Calculated properties

crystal & space group & case & method & remark & maximum zone-center phonon frequency (no LO-TO splitting) [cm⁻¹] & experiment \\
\hline
Mg5 Sr1 & F4̄3m & - & DFT (LDA) & without LO-TO splitting & 336 & - \\
Cs1 O2 Sc1 & P6₃/mmc & lattice fixed to that of CsLuO₂ & DFT-HSE06 & without LO-TO splitting & 534 & - \\
CuAg & P-6m2 & on the lattice of PdAg & DFT-r2SCAN & without LO-TO splitting & 144 & - \\
RhIr7 & Fm-3m & - & DFT-r2SCAN & without LO-TO splitting & 218 & - \\
Al2 Ga1 N4 Y1 & Cm & - & DFT-PBEsol & without LO-TO splitting & 719 & - \\
Ba1 Ga1 Mg1 & P4/nmm & - & DFT-PBEsol & without LO-TO splitting & 226 & - \\
Ba4 Cl1 H1 N2 & R3̄m & - & PBE0 & without LO-TO splitting & 737 & - \\
Al1 Ga2 O6 Sc1 & C2/m & - & MACE-MPA-0+D3(BJ) (machine-learned potential) & without LO-TO splitting & 711 & - \\
Lu1 N2 Ta1 & P6₃/mmc & - & PET-MAD-S 1.6 (machine-learned potential) & without LO-TO splitting & 675 & - \\
Ag1 Cu1 In1 Sc1 & F4̄3m & - & PET-MAD-S 1.6 (machine-learned potential) & without LO-TO splitting & 200 & - \\
Br4 Cd1 Nb1 & C2/m & - & r2SCAN+D3(BJ) & without LO-TO splitting & 246 & - \\
zinc blende CuO & - & [110] axis strained uniaxially by -1.2% & DFT-r2SCAN & without LO-TO splitting & 323 & unstrained CuO (monoclinic (tenorite), C2/c): highest zone-centre phonon = 625 cm⁻¹ (powder, 300 K, Raman spectroscopy) \\
Mo2S2SeTe & Cm & -1% biaxial strain in the (100) plane & rVV10 & without LO-TO splitting & 407 & - \\
rock salt InP & - & (110) plane strained biaxially by +1% & GFN1-xTB (tight binding) & without LO-TO splitting & 239 & unstrained InP (zinc blende, F-43m): highest zone-centre phonon = 302 cm⁻¹ (confocal micro-Raman) \\
Hf1 O3 Sr1 & Cmcm & (001) plane strained biaxially by +1.5% & DFT-PBEsol & without LO-TO splitting & 729 & - \\
Ba1 La2 Se3 & P3̄m1 & - & optB88-vdW & without LO-TO splitting & 184 & - \\
As2 Mg1 Na2 Zn1 & P4̄m2 & - & DFT-PBEsol & without LO-TO splitting & 305 & - \\
Ag1 K1 O4 Zn3 & Cm & (010) plane strained biaxially by +2.4% & DFT-r2SCAN & without LO-TO splitting & 577 & - \\
Li2ScTlS2Se2 & P1 & -0.75% uniaxial strain along [010] & DFT-HSE06 & without LO-TO splitting & 351 & - \\
Y2AgGa & P4/mmm & - & DFT-PBEsol & without LO-TO splitting & 156 & - \\
Cu3 Nb1 Se1 Te3 & R3m & - & PET-OMAD-S (machine-learned potential) & without LO-TO splitting & 291 & - \\
Sc2CH2 & P-3m1 & +1% biaxial strain in the (0001) plane & PET-OMat-S (machine-learned potential) & without LO-TO splitting & 1117 & - \\
Pb1 Sn4 Te5 & I4 & - & DFT-PBEsol & without LO-TO splitting & 107 & - \\
hexagonal diamond Si & P63/mmc & -1.5% biaxial strain in the (0001) plane & SCC-DFTB (tight binding) & without LO-TO splitting & 515 & unstrained Si (4-layer polytype, P63/mmc): highest zone-centre phonon = 516 cm⁻¹ (powder, Raman at room temperature) \\
Al1 Pd2 & C2/m & - & PET-OMAD-S (machine-learned potential) & without LO-TO splitting & 391 & - \\
Ba2IrNiO6 & Fm-3m & +3% biaxial strain in the (001) plane, other dimensions held & DFT-PBEsol & without LO-TO splitting & 632 & - \\
P4 S5 & P2₁ & - & PET-OMAD-S+D3(BJ) (machine-learned potential) & without LO-TO splitting & 636 & - \\
SiTe2 & Ibam & +0.75% biaxial strain in the (001) plane & DFT (LDA) & without LO-TO splitting & 399 & - \\
Ge1 Si1 Ti2 & Pmma & - & DFT-PBEsol & without LO-TO splitting & 408 & - \\
C1 N1 Ti1 V1 & R3m & - & DFT-HSE06 & without LO-TO splitting & 738 & - \\
Nb1 P2 Ti1 & P3̄m1 & - & MACE-MPA-0 (machine-learned potential) & without LO-TO splitting & 371 & - \\
AgSnGaF6 & P312 & - & DFT-r2SCAN & without LO-TO splitting & 513 & - \\